Simulation summary

| formula | space group | case | functional | remark | result | measured |
|---|---|---|---|---|---|---|
| GaScN2 | R-3m | - | DFT-PBEsol | - | lowest optical phonon at the zone centre (negative if imaginary) 135.4 cm⁻¹ | - |
| ReS₂Se₂W | P6̄m2, no. 187 | (112̄0) plane strained biaxially by +1.6% | PBE+D3(BJ) | - | density of states within about 0.2 eV of the Fermi level 0.394 states/eV per atom; energy relative to the unstrained cell 3.736 meV/atom; mean in-plane stress, positive in tension 2.160 GPa | - |
| magnesium zinc oxide MgZnO₂ | P4/mmm, no. 123 | uniaxial [100] strain of -1% | rigid-ion Morse (force field) | without LO-TO splitting | highest zone-center phonon frequency 661 cm-1 | - |
| Hg₃Zn intermetallic | Pm3̄m, no. 221 | - | PBE+D4 | - | volume 22.0 Å³/atom | - |
| magnesium calcium oxide MgCaO₂ | Pmn2₁, no. 31 | - | MACE-MPA-0 (machine-learned potential) | - | shear modulus (Hill average) 32.70 GPa; Young's modulus (Hill average) 86.68 GPa | - |
| zirconium titanium oxide Zr₃TiO₈ | I4̄2m, no. 121 | (001) plane strained biaxially by -0.75% | DFT-PBE | - | lattice constant a 5.032 Å; lattice constant c 10.61 Å; density 5.555 g/cm³; mean distance to the nearest neighbour 1.981 Å; shortest distance from Ti to its first shell of neighbours 1.855 Å; longest distance from Ti to its first shell of neighbours 1.855 Å | - |
| Mn₄O₃S₃ | R32, no. 155 | (0001) plane strained biaxially by +1.5% | DFT-PBE | - | net magnetic moment 0.00 μB/atom | - |
| GePd₂Si | Pmc2₁, no. 26 | shear strain of +2.25% between the [001] and [010] directions | SevenNet-0 (machine-learned potential) | - | energy relative to the unstrained cell 0.949 meV/atom; shear stress 0.858 GPa | - |
| tetragonal BaO₃Ti | P4mm, no. 99 | - | GW (G0W0 from PBE) | - | theoretical band gap 3.32 eV | band gap 3.2 eV |
| Mn6IrFeN2 | Fm-3m | +2.4% biaxial strain in the (001) plane, other dimensions held | DFT-PBE | doubtful | net magnetic moment 0.58 μB/atom | - |
| lead neodymium vanadium oxide PbNdV₂O₅ | P4/mmm, no. 123 | - | SCAN | - | net magnetic moment 0.70 μB/atom | - |
| HSi | P3̄m1, no. 164 | (0001) plane strained biaxially by -2% | DFT (LDA) | - | volume 14.6 Å³/atom | unstrained HSi (P-3m1): volume 17.15 Å³/atom (diffraction) |